{"formula": "Tl3VS4", "sg": "I-43m", "xc": "HSE06+D3", "calculated minimum vertical gap between the valence and conduction bands [eV]": 2.73, "experiment": "band gap 1.8 eV"}
{"formula": "scheelite-type BaMoO4", "sg": "I41/a", "xc": "r2SCANh", "volume [Å³/atom]": 16.7, "experiment": "volume 16.67 Å³/atom (298 K, diffraction)"}
{"formula": "Ta4AlC3", "sg": "P63/mmc", "xc": "revPBE+D3", "orientation-averaged shear modulus G [GPa]": 166, "polycrystalline Young's modulus E [GPa]": 410, "ν_iso": 0.235, "single-crystal elastic constant C11 [GPa]": 492, "single-crystal elastic constant C12 [GPa]": 138, "single-crystal elastic constant C13 [GPa]": 152, "experiment": "shear modulus 132 GPa, Young's modulus 324 GPa, Poisson's ratio 0.23 (β)"}
{"formula": "MnWO4", "sg": "P2/c", "xc": "vdW-DF2", "formation energy [eV/atom]": -2.33, "experiment": "formation enthalpy -1305 kJ/mol, or -2.254 eV/atom (monoclinic, 298 K)"}
{"formula": "thenardite (Na2SO4)", "xc": "r2SCAN+D3", "remark": "of the electrons alone, at long wavelengths", "n": 1.49, "birefringence δ": 0.0147, "experiment": "refractive index 1.464 (298 K), size of the birefringence 0.015 (thenardite, single crystal, at 589 nm)"}
{"formula": "rhombohedral Bi2Se3", "sg": "R-3m", "xc": "optB88-vdW", "lattice parameter a [angstrom]": 4.195, "c-axis lattice parameter [angstrom]": 29.150, "experiment": "a = 4.14, c = 28.701 Å (rhombohedral, 300 K, hexagonal setting, powder XRD)"}
{"formula": "AlVTe2O8", "sg": "P21/c", "xc": "r2SCANh", "formation energy [eV/atom]": -1.96}
{"formula": "rutile MnF2", "sg": "P42/mnm", "xc": "vdW-DF2", "bulk modulus K [GPa]": 84, "experiment": "bulk modulus 88.3 GPa (single crystal, Voigt-Reuss-Hill average of measured single-crystal constants)"}
{"formula": "cubic Laves phase ZrCr2", "xc": "optB88-vdW", "net magnetic moment μ [μB per atom]": 0.00}
{"formula": "RbBiGeS4", "sg": "P21/c", "xc": "revPBE+D3", "calculated minimum vertical gap between the valence and conduction bands [eV]": 1.85}
{"formula": "Sr2SnS3F2", "sg": "Pnma", "xc": "HSE06", "calculated bandgap [eV]": 3.31, "experiment": "Sr2SnS3F2 (orthorhombic): band gap 3.06 eV"}
{"formula": "skutterudite PrRu4P12", "xc": "MS2", "lattice parameter a [angstrom]": 8.053, "experiment": "a = 8.042 Å (filled skutterudite)"}